According to CHGNet 0.3.0 (machine-learned potential), La2YAlO6 in R-3 (remark: without LO-TO splitting) has a highest optical phonon frequency at Γ of 664 1/cm.

According to Stillinger-Weber (force field), ZnHg3SeTe3 in R3m, no. 160 (remark: without LO-TO splitting) has a highest optical phonon frequency at Γ of 283 1/cm.

According to SevenNet-0 (machine-learned potential), SnZr3 in Fm-3m, no. 225 (uniaxial strain ∥ [111]: +3%) (remark: without LO-TO splitting) has a highest optical phonon frequency at Γ of 151 1/cm.

According to DFT (PBEsol), wurtzite BP (P = 2.5 GPa) (remark: without LO-TO splitting) has a highest optical phonon frequency at Γ of 819 1/cm. Experiment gives BP (zinc blende, F-43m) at ambient pressure a highest zone-centre phonon of 794 cm⁻¹ (300 K, Raman scattering).

According to MACE-MPA-0 (machine-learned potential), Li2AgSb in Cmcm (remark: without LO-TO splitting) has a highest optical phonon frequency at Γ of 348 1/cm.

At the DFT (PBE) level, Li6SbBi in R-3m, no. 166 (remark: without LO-TO splitting) shows a highest optical phonon frequency at Γ of 418 1/cm.

At the DFT (PBEsol) level, ordered Sc0.5Al0.5N in P4/mmm, no. 123 (remark: without LO-TO splitting) shows a highest optical phonon frequency at Γ of 630 1/cm.

At the PBE+D3(BJ) level, SbBr3 in C2/m, no. 12 (uniaxial strain ∥ [100]: -0.8%) (remark: without LO-TO splitting) shows a highest optical phonon frequency at Γ of 195 1/cm.

According to PET-OMat-S (machine-learned potential), HgZnSTe in P3m1, no. 156 (remark: without LO-TO splitting) has a highest optical phonon frequency at Γ of 271 1/cm.

At the MACE-MPA-0 (machine-learned potential) level, LiNdOS in P4/nmm, no. 129 (remark: without LO-TO splitting) shows a highest optical phonon frequency at Γ of 512 1/cm.

At the DFT (PBEsol) level, WC-type CrC (remark: without LO-TO splitting) shows a highest optical phonon frequency at Γ of 632 1/cm.

At the DFT (PBE) level, Hf3PbSr2O9 in P4/mmm, no. 123 (remark: without LO-TO splitting) shows a highest optical phonon frequency at Γ of 767 1/cm.